PBEsol gives GaAlO₃ in R3c a computed band gap of 3.87 eV. Experimentally, GaAlO3 (alloy, R-3c) has a band gap of 6.45 eV (film, XPS energy-loss onset).

r2SCAN gives a F-on-O substitution (FO) (site 2 of 4) in BaSrTi₂O₆ in Amm2 (8.33% F substitution) (remark: doubtful: the moment doesn't fit the electron count, so bands are partly filled on this k-mesh) a computed widest gap near the Fermi level of 2.225 eV and a computed gap between filled and empty levels of 0.000 eV. In the lab, BaSrTi2O6 (alloy, Pm-3m) shows a band gap of 3.46 eV (film, optical absorption edge).

MACE-MPA-0 (machine-learned potential) gives ScTaO₄ in P1̄ a volume of 11.3 Å³/atom.

PET-MAD-S 1.6 (machine-learned potential) gives LuZrAu4 in C2/m a lowest optical phonon at the zone centre (negative if imaginary) of 68.39 cm⁻¹.

PBEsol predicts that the (112̄0) face of CuInPI in R3m (14.5-Å-thick slab) has an electron affinity of 3.84 eV.

PBEsol predicts that C15 YIr₂ has a lattice constant a of 7.495 Å. As measured, YIr2 (Fd-3m) has a = 7.526 Å (MgCu2 type (C15)).

HSE06@PBE gives the (001) face of m-HfO₂ (7.9-Å-thick slab) an electron affinity of 2.33 eV. When HfO2 (phase not stated) is measured, the electron affinity is 2.7 eV.

HSE06@PBE predicts that ordered In₀.₅Al₀.₅N in P3m1 has a computed widest gap near the Fermi level of 1.638 eV and a computed gap between filled and empty levels of 1.638 eV. Measurements on In0.5Al0.5N (alloy, wurtzite, P63mc) find an optical gap of 2.56 eV (film, sputtered on sapphire, degenerate n-type 10^20-10^21 cm-3, Burstein-Moss shifted).

r2SCAN+rVV10 predicts that a nanosheet of WReS₄ in Cm (1-layer slab) has a work function of 4.50 eV.

HSE06+D3(BJ) predicts that the (110) face of AlSb in F4̄3m (6.5-Å-thick slab) has an ionization potential of 5.25 eV. Experiment gives it an ionisation energy of 5.22 eV ((110) face).

LAK predicts that the (110) face of Pb₃SeTe₂ in I4/mmm (12.7-Å-thick slab) (remark: doubtful: it includes the strain energy of another functional's geometry) has a surface energy of 0.13 J/m2.

r2SCAN gives V2MnCoSb2 in R3m (remark: doubtful: it includes the strain energy of another functional's geometry) a formation energy of -0.15 eV/atom.

PBEsol predicts that the (100) surface of HfTiCu2Ge2 in I4mm (7.4 Å film) has a mean distance to the nearest neighbour of 2.540 Å, a distance between the film's outermost nuclei of 6.038 Å and a shortest distance between two atoms of 2.486 Å.

revPBE predicts that CsCl-type SrCd has a density of states within about 0.4 eV of the Fermi level of 0.780 states/eV per atom.

LDA predicts that a neutral O interstitial in 4H-Cu in P63/mmc (36-atom cell) has a density of states within about 0.4 eV of the Fermi level of 0.274 states/eV per atom.

LDA predicts that a Cd-on-In substitution (CdIn) (site 1 of 5) in In₅AlAs₆ in P3m1 (1 of 15 replaced) has a substitution energy of 0.74 eV.